* Zr6RuCl15 (Im-3m): DFT-HSE06 calculated energy band gap 0.15 eV
* Br₁₂C₂RbY₆ (P1̄, no. 2): DFT-HSE06 calculated energy band gap 0.98 eV
* FNTh (R3̄m, no. 166): GW (G0W0 from r²SCAN) calculated energy band gap 3.57 eV; vs experimental value: band gap = 3.0 eV (approximate experimental value)
* AgIO₃ (Pca2₁, no. 29), geometry: r2SCAN-rVV10: G0W0 from r²SCAN calculated energy band gap 4.40 eV; vs experimental value: band gap = 3.4 eV (approximate value)
* AgAsSe₂ (R3̄m, no. 166): GW (G0W0 from HSE06) calculated energy band gap 0.40 eV; vs experimental value: AgAsSe2 (rocksalt (B1), Fm-3m): band gap = 0.9 eV
* H₂NpO₆P₂ (P3̄m1, no. 164): r²SCAN+rVV10 calculated energy band gap 1.57 eV
* AuSbO3 (C2/m): GW (G0W0 from HSE06) calculated energy band gap 1.66 eV
* ZnCr5Se8 (F-43m): DFT-HSE06 calculated energy band gap 0.22 eV
* Ce₃K₃PbS₈ (R3̄m, no. 166): DFT-HSE06 calculated energy band gap 1.18 eV
* Cl₃Zr (P6₃/mcm, no. 193): DFT-r2SCAN calculated energy band gap 0.25 eV
* spinel Fe₂O₄Zn: HSEsol calculated energy band gap 2.69 eV; vs experimental value: optical gap = 1.9 eV (spinel, indirect)
* Rb₂Sc₂Te₆U (C2/m, no. 12): DFT-HSE06 calculated energy band gap 1.80 eV